Simulation summary

BiSmCuO4 (I4mm) (+0.8% uniaxial strain along [100]) was studied in DFT-PBE, where its lattice constant c equals 12.63 Å, its density equals 8.241 g/cm³, its mean distance to the nearest neighbour equals 2.165 Å, its shortest distance from Cu to its first shell of neighbours equals 1.963 Å, its longest distance from Cu to its first shell of neighbours equals 1.987 Å and its mean transverse strain equals -0.303 %.
scacchite (Cl2Mn) was studied in HSE03 (remark: not the ground state), where its theoretical band gap equals 4.2 eV.
AlGaIn2N6Sc2 (Pm, No. 6) (+1% biaxial strain in the (010) plane) was studied in DFT-PBE, where its lattice constant a equals 5.592 Å, its lattice constant b equals 3.162 Å, its lattice constant c equals 7.751 Å, its density equals 6.060 g/cm³, its mean distance to the nearest neighbour equals 2.191 Å and its shortest distance from Sc to its first shell of neighbours equals 2.192 Å.
Co4Fe (I4/mmm, No. 139) was studied in DFT-PBE, where its density of states within about 0.2 eV of the Fermi level equals 0.904 states/eV per atom, its spin polarisation near the Fermi level equals -62.56 % and its largest spin moment on one atom equals 2.519 μB.
Within HSE06@PBE, a nanosheet of HfO4Zr is found to have an ionization potential of 9.1 eV.
Cd3Mg2O8Zn3 (P3m1, No. 156) (-1.2% biaxial strain in the (11-20) plane) was studied in DFT-PBEsol, where its energy relative to the unstrained cell equals 1.850 meV/atom and its mean in-plane stress, positive in tension equals -1.684 GPa.
AlGaIn2Sb4 (P3m1, No. 156) was studied in PET-OMat-S (machine-learned potential), where its elastic constant C44 equals 17.76 GPa.
Within MACE-MPA-0 (machine-learned potential), akimotoite (MgO3Si) (R-3, No. 148) (+1.5% biaxial strain in the (0001) plane) (remark: without LO-TO splitting) is found to have a highest zone-center phonon of 736 cm-1. When unstrained MgO3Si (R-3) is measured, the highest zone-centre phonon is 802 cm⁻¹ (powder, 293 K, Raman spectroscopy).
Within AM05, fcc Ba (remark: doubtful: it includes the strain energy of another functional's geometry) is found to have an energy relative to the bcc structure of 17.70 meV/atom.
GeNi2 (P63/mmc, No. 194) (-2% biaxial strain in the (0001) plane) was studied in BLYP, where its density of states within about 0.2 eV of the Fermi level equals 0.656 states/eV per atom, its energy relative to the unstrained cell equals 9.498 meV/atom and its mean in-plane stress, positive in tension equals -5.890 GPa.
AlLu2N4Y (R3m, No. 160) (on the lattice of YSc2AlN4) was studied in DFT-r2SCAN, where its theoretical smallest direct gap equals 1.220 eV.
Within DFT-PBEsol, CdGa4O8Zn (F-43m, No. 216) (-3% biaxial strain in the (001) plane) is found to have an energy relative to the unstrained cell of 12.05 meV/atom and a mean in-plane stress, positive in tension of -5.818 GPa.
Within TPSS, AlB2-type B2Hf (P6/mmm, No. 191) is found to have a density of states within about 0.2 eV of the Fermi level of 0.101 states/eV per atom.
Within PET-OMat-S (machine-learned potential), C2NbTiW (R3m, No. 160) is found to have a lowest optical phonon at the zone centre (negative if imaginary) of 120.5 cm⁻¹.
Within MACE-MPA-0 (machine-learned potential), Bi2O3 (P-3m1, No. 164) is found to have an energy relative to the P21/c structure of 55.75 meV/atom.
Br3Ru (P63/mcm, No. 193) (-2.4% biaxial strain in the (0001) plane) was studied in r2SCAN+D3(BJ), where its lattice constant a equals 6.300 Å, its lattice constant c equals 5.843 Å, its density equals 5.636 g/cm³, its mean distance to the nearest neighbour equals 2.493 Å, its shortest distance from Ru to its first shell of neighbours equals 2.493 Å and its longest distance from Ru to its first shell of neighbours equals 2.493 Å. When unstrained Br3Ru (P63/mcm) is measured, a = 6.487, c = 5.859 Å (293 K, diffraction). When unstrained Br3Ru (hexagonal, P63/mcm) is measured, the density is 5.3 g/cm³.
Mg2TiGeO6 (R3) was studied in DFT-r2SCAN (remark: doubtful), where its hole mass (harmonic mean over directions) equals 4.494 m_e.
Within DFT-r2SCAN, NaFeO2 (C2/m) (-2% uniaxial strain along [001]) is found to have a magnetic moment of 0.0 μB/atom. In the lab, unstrained NaFeO2 (R-3m) shows a saturation moment per atom of 1.25 μB (in a saturating field, pulsed-field magnetization to 25 T).
NbRu4TaTi2 (Pmmm, No. 47) was studied in DFT-PBE, where its lattice constant a equals 3.105 Å, its lattice constant b equals 6.195 Å, its lattice constant c equals 6.351 Å, its density equals 10.52 g/cm³ and its mean distance to the nearest neighbour equals 2.685 Å.
Ni3O6Se (R3, No. 146) was studied in DFT-HSE06 (remark: not the ground state), where its magnetic moment equals 0.6 μB/atom.
10H-CSi (P3m1, No. 156) (-3.6% uniaxial strain along [0001], other dimensions held) was studied in DFT-PBEsol, where its mean distance to the nearest neighbour equals 1.850 Å, its shortest distance from C to its first shell of neighbours equals 1.848 Å and its longest distance from C to its first shell of neighbours equals 1.875 Å.
3R-MoSe2 (+2% biaxial strain in the (0001) plane, other dimensions held) was studied in DFT (LDA), where its energy relative to the unstrained cell equals 10.56 meV/atom and its mean in-plane stress, positive in tension equals 4.513 GPa.
Ta2Mo4CN5 (P3m1) (-1% biaxial strain in the (0001) plane) was studied in MACE-MPA-0 (machine-learned potential), where its volume equals 10 Å³/atom.
Within DFT (LDA), Pt3Ru7 (Amm2, No. 38) (-1.2% uniaxial strain along [001]) is found to have a density of states within about 0.2 eV of the Fermi level of 1.010 states/eV per atom.
Within DFT (LDA), ZrSeTe (P63mc) is found to have a volume of 26 Å³/atom.
AuCoSe4 (P21/c, No. 14) was studied in DFT-PBE, where its shortest distance from Au to its first shell of neighbours equals 2.596 Å and its longest distance from Au to its first shell of neighbours equals 2.983 Å.
Ba3Mn2O8 (R-3m, No. 166) (+1.5% uniaxial strain along [0001]) was studied in WC, where its electron effective mass equals 1.63 m_e.
Within HSE06@PBE, a sheet of Bi2InSb3Se9 (remark: doubtful) is found to have an ionization potential of 5.6 eV.
Within DFT-PBE, a sheet of NbWMoS6 is found to have a lattice constant a of 3.252 Å, a lattice constant b of 16.92 Å, a mean distance to the nearest neighbour of 2.424 Å and a height between the outermost atoms of 3.137 Å.
Within DFT (LDA), AlAs2In2Sb (Imm2, No. 44) (remark: without LO-TO splitting) is found to have a highest zone-center phonon of 332 cm-1.
Within DFT-PBEsol, KInClBr (P4mm) (+2% biaxial strain in the (100) plane, other dimensions held) is found to have an energy relative to the unstrained cell of 2.862 meV/atom and a mean in-plane stress, positive in tension of 1.040 GPa.
CuNiRu (I4mm, No. 107) was studied in SCAN (remark: doubtful: it includes the strain energy of another functional's geometry), where its formation energy equals 0.2 eV/atom.